Computed values

lead aluminum tantalum oxide Pb₂AlTaO₆ [Fm-3m, no. 225]
functional: SevenNet-0+D3(BJ) (machine-learned potential)
V/N: 12.2 Å³ per atom

scandium hafnium nitride Sc₅HfN₅ [C2/m, no. 12], at 9 GPa
functional: DFT (PBEsol)
V/N: 11.7 Å³ per atom

intermetallic V₃Ni₂ [C2/c, no. 15]
functional: r2SCAN meta-GGA
V/N: 12.0 Å³ per atom

NiAs-type MgTe [P63/mmc], +0.5% uniaxial strain along [1-100]
functional: HSE06 hybrid DFT
V/N: 26.1 Å³ per atom
lab value: unstrained MgTe (P63mc): volume 32.42 Å³/atom (diffraction)

BaSP2O8 [C2/m]
functional: HSE06 hybrid DFT
V/N: 13.2 Å³ per atom

C₃H₂₀Cl₂N₂O₅Pt [P-1, no. 2]
functional: r2SCAN+rVV10
V/N: 8.8 Å³ per atom
lab value: volume 9.32 Å³/atom (150 K, diffraction)

wurtzite cadmium telluride [P6₃mc, no. 186], -1.6% biaxial strain in the (10-10) plane
functional: MACE-MPA-0+D3(BJ) (machine-learned potential)
V/N: 34.7 Å³ per atom
lab value: unstrained CdTe (F-43m): volume 34.01 Å³/atom (diffraction)

ordered Al₀.₅Ga₁.₅Se₂Te [Cm, no. 8]
functional: DFT (PBEsol)
V/N: 26.9 Å³ per atom